Simulation summary

Crystal	Symmetry	System	expt.	Method	Remark	Result
half-Heusler HfRhAs	-	neutral Rh interstitial, 24-atom cell, μi = μi(pure element)	-	GGA-PBEsol	-	formation energy 1.84 eV
D019 MoIr3	-	-	volume = 14.29 Å³/atom (diffraction)	PET-MAD-S 1.6 (machine-learned potential)	-	average volume per atom 14.5 Å^3/atom
IrCo	#187	(11-20) facet, 4.0 Å slab	-	HSE	-	density of states N(E) averaged over approximately EF ± 0.2 eV 0.294 states/eV per atom; spin polarization P close to the Fermi level 11.59 %; maximum atom-resolved spin moment 2.380 μB
Ti5GeSb2	C2/c	Si substituting for Ge, 1 in 4	-	r²SCAN	-	cell length a 11.62 angstrom; unit-cell edge length b 10.41 angstrom; lattice constant c 5.156 angstrom; ⟨dNN⟩ (dopant site, 10-fold coordination) 2.632 angstrom; relative change in mean atomic volume -0.388 %
La2CrIr3P4	#115	neutral La vacancy, 30-site supercell	-	HSE	not the ground state	density of states N(E) averaged over approximately EF ± 0.4 eV 0.306 states/eV per atom; spin polarization P close to the Fermi level -0.88 %; maximum atom-resolved spin moment 3.304 μB
ferrous sulphate (FeSO4)	#31	(1 0 0) facet, 8.9 Å slab	-	r²SCAN	not the ground state	total magnetic moment per atom 0.67 μB per atom
Pt4SSe6Te	#8	neutral Se vacancy (site 4 of 6), 24-site supercell	-	DFT-LDA	-	density of states N(E) averaged over approximately EF ± 0.4 eV 0.311 states/eV per atom
Mg5Pt6Al	#71	(0 0 1) facet, 12.4 Å slab	-	OFR2	-	workfunction 4.12 eV
MoIr3Al2	#123	(1 1 0) facet, 6.1 Å slab	-	HSE	-	density of states N(E) averaged over approximately EF ± 0.2 eV 0.453 states/eV per atom
Hf4BiAsP2	#187	Ti-for-Hf substitution (3-fold site), substituted fraction x = 1/16	-	PET-OMat-S (machine-learned potential)	-	substitutional energy 0.07 eV
Ga3AlN2As2	#8	(0 1 0) facet, 8.9 Å slab	-	GGA-PBEsol	-	IP 4.65 eV
Ru3Ir	#59	(1 0 0) facet, 4.3 Å slab	-	HSE	doubtful: it includes the strain energy of another functional's geometry	surface energy γ 2.82 J/m^2
Ca6InO8	#225	neutral In-on-Ca antisite defect, 30-site supercell	-	HSE	-	density of states N(E) averaged over approximately EF ± 0.4 eV 0.298 states/eV per atom
RbNa2SbO4	I-42m	-	-	MACE-MPA-0 (machine-learned potential)	without LO-TO splitting	highest Γ-point phonon frequency 701 cm⁻¹
Hf2TaS5Te	P3m1	neutral Hf-on-Ta antisite, 36-atom cell, from the pure elements	-	vdW-DF3-opt1	doubtful: it includes the strain energy of another functional's geometry	formation energy -1.88 eV
CsNa2Bi	Fm-3m	(110) surface, 11.5 Å film	-	HSE	-	theoretical min. direct gap 0.450 eV